DFT results

Formula  Symmetry  System  observed  Functional  Remark  Result
Sr2NbO4  I4/mmm, no. 139  neutral point defect Ar(i), 35-atom simulation cell  -  OFR2  -  density of electronic states g(E) within roughly 0.4 eV on either side of the Fermi level 0.356 states/eV per atom
MgHOF  Pnma  N substituting for O, 1 in 8  -  HSE  -  energy of substitution 5.4 eV
Au3In4Bi3  P3m1, no. 156  -  -  r²SCAN  doubtful  density of electronic states g(E) within roughly 0.2 eV on either side of the Fermi level 0.372 states/eV per atom
Pd2CuIn(100) surface  I4/mmm, no. 139  film thickness 10.1 Å  -  r²SCAN  -  ⟨dNN⟩ 2.684 Å; distance between the top and bottom atomic planes of the slab 8.476 Å; minimum distance between any two atoms 2.652 Å
Sr2SnO4  P4_2/ncm, no. 138  point defect P(Sn), 1-in-4 replacement  undoped Sr2SnO4 (Cmce): optical gap 4.6 eV (roughly, at an unstated temperature, by optical absorption)  r2SCAN+rVV10  -  computed largest energy gap near the Fermi level 2.378 eV; computed gap between the highest occupied and lowest unoccupied levels 0.000 eV
Ag4Al5  P-1  -  -  HSE  -  density of electronic states g(E) within roughly 0.4 eV on either side of the Fermi level 0.279 states/eV per atom
BaHfAs2  R-3m, no. 166  -  -  GGA-PBEsol  -  lowest Γ-point phonon frequency excluding acoustic modes (imaginary reported as negative) 83.77 cm-1
InAl2P2As  P6_3mc, no. 186  point defect Si(As), 1-in-8 replacement  -  r²SCAN  -  cell length a 3.988 Å; lattice constant c 19.96 Å; average of the 4 shortest interatomic distances from the doping site 2.502 Å; relative variation of the volume per atom -0.222 %
In5Ga2Sn4  C2/m, no. 12  -  -  MS-B86bl  -  density of electronic states g(E) within roughly 0.4 eV on either side of the Fermi level 0.450 states/eV per atom
CuCr5Se8  I-4m2  -  -  optB88-vdW  -  density of electronic states g(E) within roughly 0.4 eV on either side of the Fermi level 0.304 states/eV per atom; spin polarization near EF 95.02 %; largest on-site spin moment 3.426 μ_B
Mo2IrPt5  Amm2, no. 38  -  -  HSE  doubtful: it includes the strain energy of another functional's geometry  heat of formation -0.3 eV/atom
Nb  -  point defect Zn(Nb), 1-in-32 replacement  -  MACE-MPA-0 (machine-learned potential)  -  energy of substitution 0.1 eV
Ta5CN4  P-6m2, no. 187  point defect B(N) (site 2 of 2), 1-in-16 replacement  -  rev-vdW-DF2  -  density of electronic states g(E) within roughly 0.4 eV on either side of the Fermi level 0.399 states/eV per atom
La5GaSe4  I4/m  (100) surface, 4.8 Å film  -  HSE  -  density of electronic states g(E) within roughly 0.2 eV on either side of the Fermi level 0.549 states/eV per atom
Bi7Sb  R3m, no. 160  -  -  MVS  -  computed band gap 0.0 eV
Ag6ZnSn2  Immm  (110) surface, 11.4 Å film  -  HSE  -  WF 4.4 eV
K2Cu3Se4O12  P-1, no. 2  neutral point defect V(Cu) (site 1 of 2), 42-site supercell, all Δμ = 0 relative to the elemental phases  -  r2SCAN+D4  doubtful: it includes the strain energy of another functional's geometry  formation energy E_f 3.0 eV
AgBrCl  P21/m  sheet, 2 layers  -  LDA  -  density of electronic states g(E) within roughly 0.2 eV on either side of the Fermi level 0.691 states/eV per atom
CuInTe2  I-42d, no. 122  point defect Cd(Cu), 1-in-8 replacement  -  optB88-vdW  doubtful: it includes the strain energy of another functional's geometry  energy of substitution -0.1 eV
LaAuS2(10-10) surface  R-3m, no. 166  film thickness 7.7 Å  -  GGA-PBEsol  -  surface energy σ 0.6 J m-2
YNi6Ge6  P6/mmm  (10-11) surface, 3.8 Å film  -  HISS  -  computed band gap 0.0 eV
MgBeSe2  I-42d  (110) surface, 4.0 Å film  -  HSE  -  surface energy σ 0.4 J m-2
Zr4PtGa3  Pmm2  Pd substituting for Pt, 1 in 4  -  LDA  -  density of electronic states g(E) within roughly 0.4 eV on either side of the Fermi level 0.758 states/eV per atom
WGe2  I4/mmm  Ti substituting for W, 1 in 9  -  GGA-PBEsol  -  density of electronic states g(E) within roughly 0.4 eV on either side of the Fermi level 0.304 states/eV per atom
Ir  -  film with its surfaces parallel to the (0001) planes, ~13 Å thick, outermost Ir replaced by Pt  -  r²SCAN  -  WF 5.6 eV
Mg4SiGe3P2As6  P1, no. 1  -  -  B1WC  doubtful: it includes the strain energy of another functional's geometry  formation energy referenced to the C2 phases of Mg2Si2PAs3 and Mg2Ge2PAs3 0.241 meV/atom
Ti5WCo4(110) surface  P4/mmm, no. 123  film thickness 4.3 Å  -  HISS  doubtful  density of electronic states g(E) within roughly 0.2 eV on either side of the Fermi level 0.580 states/eV per atom
LuCuSi  P6_3/mmc, no. 194  point defect Ca(Lu), 1-in-8 replacement  -  r²SCAN  -  cell length a 4.069 Å; lattice constant c 7.373 Å; average of the 12 shortest interatomic distances from the doping site 3.027 Å; relative variation of the volume per atom 1.484 %
In4AlAs3Sb2  R3m  (11-20) surface, 8.7 Å film  -  HSE  -  ionization potential (IP) 5.2 eV
Zr4Ir4Fe3Co  P2/m, no. 10  -  -  r²SCAN  -  mean atomic volume 16 Å³ per atom
Ti3Rh2Pt2(001) surface  C2/m, no. 12  film thickness 6.3 Å  -  BLYP  -  WF 4.2 eV
V3InC2  P6_3/mmc, no. 194  neutral point defect Vac(In), 48-site supercell, all Δμ = 0 relative to the elemental phases  -  r2SCAN+SOC  -  formation energy E_f 1.3 eV